Simulation summary

When ZrFe2Co3 (space group P6/mmm) is calculated with r2SCAN, the atomic volume is 13.3 Å^3/atom. We ran r2SCAN on AlB2 (aluminum diboride) (space group P6/mmm) and found that its atomic volume is 8.4 Å^3/atom. When Ir2Sb (space group Fm-3m) is calculated with PBE, the atomic volume is 18.6 Å^3/atom. We ran r2SCAN on NaPF6 (sodium hexafluorophosphate) (space group R-3) and found that its atomic volume is 12.6 Å^3/atom. Experiment gives NaPF6 (Fm-3m) a volume of 13.79 Å³/atom (diffraction). We ran r2SCAN on LiCrH2 (space group C2/m) and found that its atomic volume is 8.6 Å^3/atom. When SrNi3Cu2Sb3 (space group Cmcm) is calculated with r2SCAN, the atomic volume is 18.5 Å^3/atom. We ran r2SCAN on K2ZnI4 (potassium tetraiodozincate) (space group P2_1) and found that its atomic volume is 43.5 Å^3/atom. We ran r2SCANh on LuNbO4 (lutetium niobate) (space group P2/c) and found that its atomic volume is 11.7 Å^3/atom. We ran r2SCAN+U on AlVSi2O8 (space group C2) and found that its atomic volume is 17.4 Å^3/atom. We ran r2SCAN+rVV10 on Ra2P2S6 (space group P2_1/c) and found that its atomic volume is 26.3 Å^3/atom. We ran r2SCAN on delafossite AgAlO2 (space group R-3m) and found that its atomic volume is 11.0 Å^3/atom. As measured, AgAlO2 (P63/mmc) has a volume of 11.09 Å³/atom (diffraction). We ran r2SCAN+rVV10 on Mn2TiS6 (space group P-3m1) and found that its atomic volume is 18.6 Å^3/atom. When CsReF6 (space group R-3m) is calculated with PBE, the atomic volume is 20.4 Å^3/atom. Experimentally, CsReF6 (R-3) has a volume of 18.11 Å³/atom (diffraction). We ran r2SCAN on Rb2PbO3 (space group Pnma) and found that its atomic volume is 20.4 Å^3/atom. When Rb2PbO3 (Pnma) is measured, the volume is 20.16 Å³/atom (diffraction). We ran r2SCAN on EuMgPb (space group Pnma) and found that its atomic volume is 29.1 Å^3/atom. We ran HSE06 on alpha-manganese selenide and found that its atomic volume is 20.3 Å^3/atom. In the lab, it shows a volume of 20.66 Å³/atom (diffraction).